DFT results

Within HSEsol, monoclinic Ga₂Ag₂SeTe₃ (C2) is found to have a volume of 28 Å³/atom.

Within r²SCAN+D3(BJ), orthorhombic silicon monotelluride (Cmc2₁) (-3% equibiaxial strain in (010)) is found to have a volume of 28 Å³/atom.

Within r²SCAN+SOC, hexagonal Cu₃Ir₂Pt (P6̄m2) (+1.5% equibiaxial strain in (0001)) is found to have a volume of 14 Å³/atom.

In experiments on unstrained SrO2 (I4/mmm), the volume is 13.76 Å³/atom (diffraction). Within OFR2, orthorhombic strontium peroxide (Cmcm) (+1% equibiaxial strain in (001)) is found to have a volume of 17 Å³/atom.

Within vdW-DF-cx, monoclinic Al₂InSc₂N₅ (C2/m) is found to have a volume of 10 Å³/atom.

V5RuSi2 (P-4m2) was studied in PET-OMAD-S (machine-learned potential), where its volume equals 13 Å³/atom.

monoclinic LuYLaF₃Br₆ (Cm) was studied in HSE06+D3(BJ), where its volume equals 28 Å³/atom.

orthorhombic TiZnCu₂S₂Se₂ (Fmm2) was studied in r²SCANh, where its volume equals 20 Å³/atom.

Within DFT-PBEsol, TaCu2In (Fm-3m) (+3% biaxial strain in the (110) plane) is found to have a volume of 16 Å³/atom.

trigonal Zn₂SrGe₂ (P3̄m1) was studied in DFT (LDA), where its volume equals 21 Å³/atom.

rhombohedral Pb₃Mg₂S₃Se₂ (R3̄m) was studied in DFT-r2SCAN, where its volume equals 24 Å³/atom.

tetragonal Ni₃V₂ (I4/mmm) was studied in DFT-r2SCAN, where its volume equals 11 Å³/atom.

tetragonal TaHfBa₂O₆ (P4/mmm) was studied in MACE-MPA-0 (machine-learned potential), where its volume equals 15 Å³/atom.

Within SevenNet-l3i5 (machine-learned potential), triclinic CaBaSeS (P1) is found to have a volume of 30 Å³/atom.

Within SevenNet-0 (machine-learned potential), PtNi4 (I4/m) (-3% uniaxial strain along [110]) is found to have a volume of 12 Å³/atom.

Within DFT-r2SCAN, orthorhombic InBaGe (Pnma) (remark: doubtful) is found to have a volume of 30 Å³/atom.

Within DFT-PBEsol, orthorhombic AgAsS (Pnma) is found to have a volume of 23 Å³/atom.

Within DFT-HSE06, rhombohedral Zn₄CdSeTe₄ (R3m) (-1.2% equibiaxial strain in (101̄0)) is found to have a volume of 29 Å³/atom.

hexagonal ditungsten nitride (P6₃/mmc) was studied in BLYP, where its volume equals 13 Å³/atom.

Within DFT-PBEsol, hexagonal Nb₄SiC₂Sb (P6̄m2) is found to have a volume of 15 Å³/atom.

monoclinic Zn₄PbTe₃Se₂ (C2/m) was studied in DFT-r2SCAN, where its volume equals 24 Å³/atom.

Within DFT-PBEsol, tetragonal BiCuO₄ (I4̄) is found to have a volume of 14 Å³/atom.

Within DFT-HSE06, monoclinic Cd₂Hg₂Se₃Te (Pm) is found to have a volume of 31 Å³/atom.

Within revTPSS, In4AlP5 (I-4m2) is found to have a volume of 25 Å³/atom.